Calculated properties

B1 HRb
functional: DFT-PBEsol
bulk elastic modulus: 12 GPa
experiment: bulk modulus = 10 GPa (powder, high-pressure X-ray diffraction)

trigonal HgS₂Sn [P3̄m1, trigonal]
functional: DFT-PBEsol
bulk elastic modulus: 24 GPa